Calculated properties

Crystal & Symmetry & System & Method & Remark & Result & expt. \\
\hline
La3Pd2CuAl3 & P-62m & (10-10) surface, 18.8 Å film & PBEsol & - & DOS within ~0.2 eV of E$_F$ 0.680 states/eV per atom & - \\
LiCdInSe$_3$ & Cm & - & r²SCAN & - & computed energy gap 1.55 eV & - \\
Hf2ZrO & Pnna & - & r²SCAN & - & a-axis lattice constant 5.558 Å; cell parameter along the b axis 5.138 Å; cell parameter along the c axis 9.788 Å; theoretical density 11.03 g cm⁻³; mean nearest-neighbour distance 2.272 Å; shortest interatomic distance 2.259 Å & - \\
TiSiO4 & P-421m & (001) surface, 17.1 Å film & revTPSS & doubtful: it includes the strain energy of another functional's geometry & E$_{surf}$ 2.23 J/m² & - \\
Hf$_4$Zr$_2$CN$_5$ & C2/m & - & PET-OMat-S (machine-learned potential) & - & wavenumber of the lowest-lying optical phonon at the Brillouin zone centre (negative if imaginary) 108.9 1/cm & - \\
PbTe2 & Pa-3 & neutral Pb-on-Te antisite, 24-atom cell, Pb-rich & PBEsol & - & formation energy E$_f$ 0.50 eV & - \\
ZrTi$_2$SnSe$_8$ & C2/m & nanosheet, 2 layers thick & HSE06+D3(BJ) & - & computed energy gap 0.00 eV & - \\
Au$_3$InGaSb & - & (100)-cut slab, thickness t ≈ 8 Å (ordered-cell indices), Pb substitution at the outermost In sites & PBEsol & - & mean nearest-neighbour distance 2.663 Å; thickness excluding van der Waals radii 6.989 Å; distance from a substituted site to the nearest host atom in the film 2.781 Å & - \\
Nb$_6$Mo$_5$Ru & Immm & (001) surface plane, thickness t = 13.5 Å & PBEsol & - & E$_{surf}$ 2.96 J/m² & - \\
La3Fe2B2N3 & I4/mmm & (100) surface, 7.3 Å film & HSE06 & doubtful: it includes the strain energy of another functional's geometry & E$_{surf}$ 1.33 J/m² & - \\
Ca$_4$AgAu$_3$Pb$_8$ & I-42m & - & PBEsol & - & heat of formation -0.39 eV per atom & - \\
Sr2RuH6 & Fm-3m & - & HSE06 & - & atomic volume 12.1 Å³ per atom & volume 12.19 Å³/atom (diffraction) \\
ZnCdSe$_4$ & P2$_1$/c & - & LDA & - & reciprocal of the direction-averaged inverse hole effective mass 0.339 m0; mixing enthalpy with respect to Pa-3 CdSe$_2$ and Pa-3 ZnSe$_2$ 2.173 meV per atom & - \\
V$_9$Ir & C2/m & (100) surface plane, thickness t = 18.0 Å & r²SCAN & - & computed energy gap 0.00 eV & - \\
Rh3GeBi2 & Cmc21 & (100) surface, 11.6 Å film & r²SCAN+D3(BJ) & - & E$_{surf}$ 1.09 J/m² & - \\
Hf$_4$V$_4$Si$_3$Ge & Amm2 & - & PBEsol & doubtful: it relaxed to a cell whose proportions differ from the given one's by over 8% & atomic volume 15.7 Å³ per atom & - \\